Crystal	Space group	System	Method	Remark	top zone-centre optical mode [cm⁻¹]	observed
LiAgGa2S4	No. 121	(001) plane strained biaxially by +2.4%, remaining dimensions unchanged	LDA	without LO-TO splitting	407	-
LiTl4Br3I2	No. 12	-	PBEsol	without LO-TO splitting	352	-
VFe2Ni	No. 123	at 2.5 GPa	r2SCAN	doubtful; without LO-TO splitting	313	-
Bi2STeSe	No. 10	-	r²SCAN+rVV10	without LO-TO splitting	214	-
HfZr2SiO8	No. 111	lattice fixed to that of HfZr2TiO8	r2SCAN	without LO-TO splitting	801	-
In3AlN3Sb	No. 160	-	r2SCAN	without LO-TO splitting	614	-
EuGe2-type CaSi2	-	-	PET-OMAD-S (machine-learned potential)	without LO-TO splitting	441	CaSi2 (layered Zintl phase, R-3m): highest zone-centre phonon = 415 cm⁻¹ (powder, Raman spectroscopy)
Sn5S4Se	No. 166	-	LDA	without LO-TO splitting	226	-
AlNbO4	F-43m	-	BLYP	without LO-TO splitting	996	-
ZnInPS	No. 160	lattice fixed to that of ZnGaPS	PBEsol	without LO-TO splitting	404	-
Al4NP2Bi	P-4m2	on the lattice of Al4NP2Sb	PET-MAD-S 1.6 (machine-learned potential)	without LO-TO splitting	526	-
Pb2SnZnSe4	No. 6	lattice fixed to that of Pb2SnZnS4	PBEsol	without LO-TO splitting	214	-
Cr5Pb	No. 65	lattice fixed to that of V5Pb	r2SCAN	doubtful; without LO-TO splitting	287	-
Ga2AlPAs2	No. 156	(0001) biaxial strain, ε = -0.75%	PBEsol	without LO-TO splitting	419	-
MgO2	Pa-3	-2% biaxial strain in the (001) plane	PBEsol	without LO-TO splitting	920	-
Fr2ScInI6	No. 225	-	PET-MAD-S 1.6 (machine-learned potential)	without LO-TO splitting	188	-
GaAl2N3	No. 71	-	r2SCAN	without LO-TO splitting	674	-
MgY3N	No. 221	(001) biaxial strain, ε = +1.5%	PBEsol	without LO-TO splitting	371	-
W3SSe5	No. 156	lattice fixed to that of Zr3SSe5	r²SCAN+rVV10	without LO-TO splitting	268	-
HfVW	P3m1	-	PBEsol	without LO-TO splitting	210	-
Rb2ZnSnTe4	No. 121	lattice fixed to that of Rb2ZnGeTe4	PET-OMAD-S (machine-learned potential)	without LO-TO splitting	198	-
TaNbW6	No. 123	-	PBEsol	without LO-TO splitting	255	-
GeTe2	No. 92	-	r2SCAN	without LO-TO splitting	244	-
AuPS2	No. 6	-	r²SCAN+D3(BJ)	without LO-TO splitting	594	-
CoAsS	No. 31	under +2.4% shear between [010] and [001]	r2SCAN	without LO-TO splitting	394	-
ZrNiGe2	No. 129	-	HSE06	without LO-TO splitting	269	-
LiZnCl3	No. 36	-	LDA	without LO-TO splitting	368	-
cotunnite (PbCl2)	-	at 4 GPa	PET-OMAD-S (machine-learned potential)	without LO-TO splitting	236	-
BaSe2Te	Cc	-	LDA	without LO-TO splitting	189	-
Y2O3	No. 60	-	r2SCAN	without LO-TO splitting	574	Y2O3 (Ia-3): highest zone-centre phonon = 592 cm⁻¹ (powder, Raman)
FrCs3Cl4	No. 65	-	N12	without LO-TO splitting	141	-
Sc2NiSb	No. 38	lattice fixed to that of Sc2NiAs	HSE06	without LO-TO splitting	310	-